GAM run on Sc4SnBi (space group Imma, No. 74) (remark: doubtful: it includes the strain energy of another functional's geometry) finished: E_f = -0.31 eV per atom
HSE06 run on Y3Sc3In2N8 (space group P2/m, No. 10), C at the N position (next to 1 In, 2 Sc and 3 Y), 1/16 substitution finished: computed largest E_g near the Fermi energy = 0.983 eV, computed E_gap (HOMO-LUMO) = 0.000 eV
PBEsol run on SrS2O6 (space group R3, No. 146), ultrathin sheet, 1 layer thick finished: computed E_g (direct) = 6.056 eV
PBEsol run on MnFe2Ni (space group P4mm), Al substituting for Ni, 1 in 9 (remark: doubtful: the cells may be in different spin or electronic states, so their differences needn't come from the stated change) finished: substitution energy E_sub = -0.29 eV
HSE06 run on CdZn5S2Se4 (space group P1, No. 1) finished: computed largest E_g near the Fermi energy = 2.412 eV, computed E_gap (HOMO-LUMO) = 2.412 eV
PBEsol run on Ti6TaAlC4 (space group P-6m2, No. 187) finished: DOS within ~0.4 eV of E_F = 0.465 states/eV per atom
r2SCAN run on K2MnGeF6 (space group R-3), (10-10) surface, 3.5 Å film finished: maximum site-projected spin moment = 4.054 μ_B
r2SCAN run on BaSrRhH5 (space group Imm2, No. 44) finished: computed band gap = 0.67 eV
r2SCAN run on Rh3Ge2 (space group P-3m1, No. 164), neutral Ge-site vacancy, simulation box of 30 atoms finished: average outward displacement of the defect's nearest neighbors = -0.026 angstrom, max. displacement of host atoms = 0.110 angstrom
HSE06 run on In2Al3P5 (space group R3m), (11-20) surface, 6.0 Å film finished: ionization energy = 5.95 eV
WC run on ZrNiAuAl (space group P-3m1), (10-10) surface, 7.4 Å film finished: E_vac − E_F = 3.76 eV
r2SCAN+D3(BJ)-ATM run on Y3GaS6 (space group Cmc2_1, No. 36) finished: computed largest E_g near the Fermi energy = 2.474 eV, computed E_gap (HOMO-LUMO) = 2.474 eV [experiment: band gap 2.88 eV (powder, optical absorption edge)]
HSE06 run on VGaO3 (space group P63/mmc), (10-10) surface, 5.5 Å film (remark: doubtful: it includes the strain energy of another functional's geometry) finished: specific surface energy = 1.13 J m⁻²
HISS run on HfAs (space group Cmcm, No. 63), (001) surface, 4.4 Å thick layer (remark: doubtful) finished: computed E_g (direct) = 0.748 eV
r2SCAN run on Zr2TiS6, neutral S-site vacancy (next to 2 Ti and 1 Zr) in a sheet, simulation box of 27 atoms finished: ionization energy = 5.34 eV
PBEsol run on Ba4SnS5 (space group I4/m, No. 87) (remark: doubtful) finished: electron band mass = 0.44 m0
r2SCAN+SOC run on YZnGa2 (space group P4/mmm, No. 123), Lu at the Y position, 1/8 substitution (remark: doubtful: it includes the strain energy of another functional's geometry) finished: substitution energy E_sub = 0.09 eV
HISS run on Mn6FeCo5 (space group Immm), (001) surface, 11.9 Å film finished: DOS within ~0.2 eV of E_F = 0.246 states/eV per atom, degree of spin polarisation around E_F = -15.61 %, maximum site-projected spin moment = 4.011 μ_B
B1WC run on Ca2SnO4 (space group Pbam, No. 55), Na at the Ca position, 1/8 substitution finished: computed largest E_g near the Fermi energy = 3.480 eV, net magnetic moment of the simulation cell (spin only) = 1 μ_B, maximum site-projected spin moment = 0.236 μ_B [experiment: undoped Ca2SnO4 (Pbam): band gap 5.05 eV]
PBEsol run on RbO3 (space group P2_1/c, No. 14) finished: cell volume per atom = 17.3 Å3/atom
r2SCAN run on Y2Mn2Ga2B (space group C2/m, No. 12) finished: bulk modulus B = 117 GPa
N12 run on Y3Sb2Se (space group P-3m1, No. 164), (11-20) surface, 8.5 Å thick layer finished: E_vac − E_F = 3.22 eV
DD-r2SCANH run on AgIF6 (space group Fm-3m) finished: computed largest E_g near the Fermi energy = 5.183 eV, computed E_gap (HOMO-LUMO) = 5.183 eV
PBEsol+DMFT run on Mn3Co8Si5 (space group Pm-3m, No. 221), Re at the Mn position, 1/6 substitution finished: max. long-lived d moment (PM state) = 3.367 μ_B, maximum short-time (τ = 0) d-shell moment = 3.553 μ_B